compound; space group; case; method; remark; result; observed
orthorhombic CdMnHf2O6; Pmc21, #26; -; DFT-r2SCAN; -; largest spin moment on one atom 4.540 μB; -
rhombohedral Y2ZnP2Br2; R3m, #160; with the lattice vectors of Y2CdP2Br2; DFT-r2SCAN; -; mean electron effective mass 0.27 m_e; -
antifluorite Li2Te; Fm-3m; at 2 GPa; B3LYP; -; calculated band gap 4.29 eV; -
rhombohedral ZnIn2SiO6; R-3, #148; biaxially strained by +3% in the (0001) plane; DFT-PBE; -; mean electron effective mass 0.18 m_e; -
cubic AuZn3; Pm-3m, #221; -; DFT-PBEsol; -; formation energy -0.13 eV/atom; AuZn3 (Pm-3n): formation enthalpy -93.8 kJ/mol (298 K)
CaPbSn2Se6; P4/mmm; -; PET-OMat-S (machine-learned potential); -; volume 29.7 Å³/atom; -
monoclinic Li2AuAl3O6; C2/m, #12; -; PW91; -; formation energy -2.39 eV/atom; -
tetragonal ordered Sn0.1Si0.4Ge0.5; I-4m2, #119; biaxially strained by +3% in the (001) plane; GFN1-xTB (tight binding); doubtful: the gap is so narrow that the bands may be crossed or inverted; calculated band gap 0.12 eV; -
monoclinic Tl3AsSe2S; Cm, #8; +1.6% [001] uniaxial strain; GW (G0W0@PBE); -; calculated smallest direct gap 1.531 eV; -
trigonal ordered CdS0.5Se0.25Te0.25; P3m1, #156; -; Stillinger-Weber (force field); -; volume 27.6 Å³/atom; -
hexagonal Tl3ClBr2; P-6m2, #187; biaxially strained by +1.2% in the (0001) plane; DFT-PBE; without LO-TO splitting; highest zone-center phonon frequency 129 cm-1; -
tetragonal CeRhIn5; P4/mmm, #123; biaxially strained by -2.4% in the (001) plane; MACE-MPA-0 (machine-learned potential); -; "energy relative to the unstrained cell 10.99 meV/atom; mean in-plane stress, positive in tension -3.179 GPa"; -
trigonal SnZnO2; P3m1, #156; -; B3LYP; -; calculated band gap 1.03 eV; -
trigonal TaWC; P3m1, #156; -; PET-OMat-S (machine-learned potential); -; formation energy -0.36 eV/atom; -
orthorhombic ordered TiW0.5Mo0.5Si2; Pmm2, #25; -; DFT-PBEsol; without LO-TO splitting; highest zone-center phonon frequency 437 cm-1; -
monoclinic MgAl4SnN6; Cm, #8; -; DFT-PBEsol; doubtful; hole mass (harmonic mean over directions) 2.056 m_e; -
orthorhombic Ba2SnTiO6; Pmm2, #25; -; DFT (LDA); doubtful: it includes the strain energy of another functional's geometry; formation energy -3.04 eV/atom; -
GaSb; -; -; DFT-HSE06; -; calculated smallest direct gap 0.246 eV; band gap 0.8 eV (80 K, optical absorption edge)
rhombohedral PbLa2TiO6; R-3, #148; -; PBE+U; doubtful; hole mass (harmonic mean over directions) 0.923 m_e; -
rhombohedral Nb2Ru3; R-3m, #166; -; RPBE; -; calculated band gap 0.00 eV; Nb2Ru3 (phase not stated): band gap 0 eV (a metal, no gap)
hexagonal Hf3Zr2NiSn3; P63/mcm, #193; -; DFT-PBE; -; largest spin moment on one atom 0.000 μB; -
monoclinic ordered W0.5Mo0.5SSe; Cm, #8; biaxially strained by +1.5% in the (100) plane; r2SCAN+D3(BJ); -; volume 19.7 Å³/atom; -
SiGe3; R3m; -; DFT-PBE; -; "density 4.443 g/cm³; mean distance to the nearest neighbour 2.446 Å; lattice constant a 4.021 Å; lattice constant c 19.70 Å; mean distance from the Si site to its 4 nearest neighbours 2.446 Å"; -
orthorhombic MgGeF4; Pmn21, #31; -; HSE06@PBE; -; calculated smallest direct gap 5.629 eV; -
MgZnSe2; Cm; -1.2% uniaxial strain along [001]; DFT (LDA); -; hole mass (harmonic mean over directions) 0.375 m_e; -
tetragonal SrPbTi2O6; I-42m, #121; -; SevenNet-0 (machine-learned potential); without LO-TO splitting; highest zone-center phonon frequency 774 cm-1; -
Ga3PSb2; Imm2; on the lattice of Ga3PAs2; DFT-PBEsol; -; bulk modulus 117 GPa; -
PbCd5SeTe5; P3m1; -; DFT-PBE; -; hole mass (harmonic mean over directions) 0.320 m_e; -
D022 TaAl3; I4/mmm, #139; +2% [001] uniaxial strain, lateral dimensions fixed; DFT-r2SCAN; -; density of states within about 0.2 eV of the Fermi level 0.145 states/eV per atom; -
B1 HfC; -; -; DFT-r2SCAN; -; volume 12.4 Å³/atom; -
brookite TiO2; Pbca; -; DFT-PBE; -; calculated band gap 2.34 eV; band gap 3.2 eV (brookite)
rhombohedral ordered Ge0.125Si0.875C; R3m, #160; -; DFT-PBEsol; -; hole mass (harmonic mean over directions) 0.622 m_e; -